First-principles data

According to PET-MAD (on structures that it relaxed, not DFT), the (20-21) surface of ThRu6P4 [P-6m2] has a dissociative adsorption barrier of gas-phase N2 (MLIP, on MLIP-relaxed structures) of 0.20 eV and an energy barrier for N2(ads) dissociation from a machine learning force field (MLFF), with structures optimised by the same model of 1.34 eV. At the DFT code (PBEsol) level, Ge: germanium with 2 N and 1 Si added, in charge state +2, structure 273360 shows an energy relative to the starting structure of -0.92 eV. At the DFT-HSE06 level, monoclinic CaCd2TeO6 [#7] shows a computed minimum direct band gap of 3.00 eV. At the DFT-PBEsol level, CH3/Br-functionalized Si(111) (CH3:Br = 2:1, ε = −2%) (remark: counted from the hydrogen-terminated face) shows a surface stress change of -0.348 N/m. At the r2SCAN+rVV10 level, rhombohedral GdHBr [#166] shows a computed band gap Eg of 0.00 eV. At the r2SCAN+rVV10 level, tetragonal TiSiSe [#129] shows a density of 5.22 g cm⁻³, an energy of cohesion of 5.12 eV per atom and a DOS(EF) of 0.111 per eV per atom. At the DFT-HSE06 level, lone Zr in HfO2, 3.2 nm on 1.6 nm of SiO2 shows a binding energy E_bind of 0.000 eV. At the r2SCAN+rVV10 level, orthorhombic silver aluminate shows a density of 5.51 g cm⁻³, a decomposition energy ΔEd (compound minus competing phases) of 103 meV/atom and an energy of cohesion of 5.27 eV per atom. At the VASP (PBE) level, the TiN electrode on a bilayer dielectric of 1.8-nm-thick HfO2 and 0.4-nm-thick SiO2 with 3 nitrogen atom(s) in the oxygen plane and 4 ruthenium atom(s) in the contact plane shows a gate voltage at threshold of 0.349 V, a log₁₀(J_gate) of -2.29 A/cm², a channel charge per unit area of 7.08 10¹²/cm² and an effective WF of 4.54 eV. According to a hybrid's calculation of manganese's light (HSE06 ΔSCF on r2SCAN+U's structure, scaled to measurement), trigonal LaZrTaO6 [#149] (ion: Mn4+) has a ²E → ⁴A₂ transition energy of Mn⁴⁺ of 1.87 eV. According to DD-RSH-CAM, with the vacuum from r2SCAN+rVV10, the (011) surface of InSbO4 [P21/c] has a depth of the valence band maximum below the vacuum level from DD-RSH-CAM of 9.99 eV and a DD-RSH-CAM electron affinity of 5.89 eV. At the DFT-r2SCAN level, monoclinic Ce4H(NH2)3N4 [#8] shows a volume of 11.1 Å3/atom. At the r2SCAN+rVV10 level, tetragonal ThPtGe3 [#107] shows a formation energy of -0.62 eV per atom. According to DFT-r2SCAN, YCu4Al [Cmmm] has a density of 6.80 g cm⁻³, a decomposition energy ΔEd (compound minus competing phases) of -8 meV/atom, an energy of cohesion of 4.21 eV per atom and a DOS(EF) of 0.46 per eV per atom. At the DFT-r2SCAN level, Zn2GeO4 [I-42d] shows a magnetic moment per atom of 0.00 Bohr magnetons per atom. According to VASP (PBEsol, Makov-Payne), strained Al20Ga28N48:Sn with ε = −1% has a (+/−) transition level depth of -0.341 eV, a correlation energy U of the defect center of 0.763 eV and a defect photoionization energy of 0.976 eV.